Computed values

Calculations on cadmium mercury fluoride (Cd2HgF6) (#71) with PET-MAD-S 1.6 (machine-learned potential) yield a B0 of 109 GPa. With PBEsol, we obtain for a neutral S interstitial in spinel FeCr2S4 (Fd-3m) (28-atom cell, from the pure elements) an E_form of 1.32 eV. With PBEsol, we obtain for the (001) surface of InBi (P4/nmm) (19.6 Å film) a vacuum work function of 4.37 eV. Calculations on a neutral Zn vacancy in rock-salt ZnO (Fm-3m) (32-atom cell, Zn-rich) with PET-OMat-S (machine-learned potential) yield an E_form of 3.46 eV. Calculations on Hf1 Se2 Te2 Zr1 (#10) with PBE+D3(BJ) yield an E_f of -1.08 eV atom⁻¹. Calculations on neutral Hf on the Zr site in hafnium zirconium selenide (Hf2ZrSe6) (#164) (36-atom cell) with PBE+D3(BJ) yield an avg. 1NN radial relaxation around the defect (+ outward, − inward) of -0.018 angstrom and a greatest distance moved by any host atom of 0.018 angstrom. With PBEsol, we obtain for a neutral Ir vacancy in IrPtSi2 (P21/m) (32-atom cell) a density of states within about 0.4 eV of the Fermi energy of 0.180 states/eV per atom. With PBEsol, we obtain for the (001) surface of Pb3SSe2 (Immm) (12.8 Å film) a surface energy σ of 0.39 J/m2. Experiment gives RbLuSe2 (R-3m) a volume of 29.06 Å³/atom (153 K, diffraction). Calculations on rubidium lutetium selenide (RbLuSe2) (#166) with MACE-MPA-0 (machine-learned potential) yield a V/N of 30.0 A^3/atom. Calculations on magnesium zinc oxide (MgZnO2) (#38) with PBEsol yield a unit-cell parameter a of 4.245 angstrom, a unit-cell parameter b of 4.246 angstrom and a c lattice constant of 12.72 angstrom. With PBEsol, we obtain for the (10-10) facet of zirconium niobium carbide (ZrNbC2) (#166) (5.6 Å film) a density of states within about 0.2 eV of the Fermi energy of 0.553 states/eV per atom. With EAM (force field), we obtain for the (100) facet of Co-Pt-Ni compound CoPtNi (#129) (3.9 Å film) a surface energy σ of 2.64 J/m2. With SCAN, we obtain for the (010) surface of In2AlPAs2 (Imm2) (12.5 Å film) a theoretical band gap of 1.34 eV. Calculations on a neutral Ti vacancy in Ti2AlN (P63/mmc) (32-atom cell, from the pure elements) with PBE (remark: doubtful: it includes the strain energy of another functional's geometry) yield an E_form of 3.48 eV. With LDA, we obtain for B1 La1 N1 Ni1 (#129) (remark: doubtful: it includes the strain energy of another functional's geometry) an E_f of -1.13 eV atom⁻¹. With r²SCAN, we obtain for the (101) facet of thorium germanide (Th3Ge2) (#127) (7.3 Å film) a surface energy σ of 1.52 J/m2.